DFT results

compound; space group; system; experiment; method; remark; result
ordered SnTe₀.₂S₀.₈; C2/m; holes; -; r²SCAN+SOC; The undoped crystal's own electrons and holes change the coefficient by 10 μV/K or more up to 10¹⁹ per cm³ at 300 K, up to 10¹⁹ at 600 K and up to 10²⁰ at 900 K, and the second set's often at heavier doping and lower temperature too. Those values hang on the gap, and on giving electrons and holes the same relaxation time. r2SCAN can close a real gap. HSE06 gives these bands no gap; thermoelectric power at 600 K and a carrier density of 1e+18 cm⁻³ 3 μV K⁻¹
Ba₂MnIr₃O₁₂; R3̄m; -; -; r2SCAN; -; "EFG V_zz (Ir) -23.9 ×10²¹ V/m²; EFG asymmetry parameter η at the Ir site 0.31; magnitude of the Ir quadrupole coupling constant 472 MHz; highest nuclear quadrupole resonance frequency of iridium 240 MHz"
inverse spinel magnesium orthostannate; Imma; holes; -; HSE06+SOC; -; "thermoelectric power at 600 K and a carrier density of 1e+18 cm⁻³ 857 μV K⁻¹; thermoelectric power at 600 K and a carrier density of 1e+19 cm⁻³ 658 μV K⁻¹; thermoelectric power at 600 K and a carrier density of 1e+20 cm⁻³ 460 μV K⁻¹; thermoelectric power at 600 K and a carrier density of 1e+21 cm⁻³ 262 μV K⁻¹"
spinel zinc iron oxide; Fd3̄m; -; volume 10.74 Å³/atom (diffraction); AM05; -; mean atomic volume 9.4 Å^3/atom
BaRuO₄F; P1̄; -; -; r2SCAN; -; "occupation n_5p per Ba atom 5.9; barium 5p band centre (filled states only, valence band top at zero) -11.22 eV; occupation n_4d per Ru atom 5.2; ruthenium 4d band centre (filled states only, valence band top at zero) -6.66 eV; occupation n_2p per O atom 4.7; oxygen 2p band centre (filled states only, valence band top at zero) -3.97 eV"
Hf₂FeCoIr₂In₂; P4̄m2; -; -; r2SCAN; -; "ρλ along the worst axis 22.8 ×10⁻¹⁶ Ω m²; current spin polarisation P 16 %"
Ca3Pu2TiN6; Cm; -; -; HSE06; -; calculated E_g 1.48 eV
WO₂F; C2/c; -; -; r²SCAN+U and HSE06; -; "frequency of the strongest IR mode 649 cm-1; highest infrared intensity among the vibrational modes 2308 km/mol; total integrated IR intensity 7275 km/mol; ω_LO,max 821 cm-1"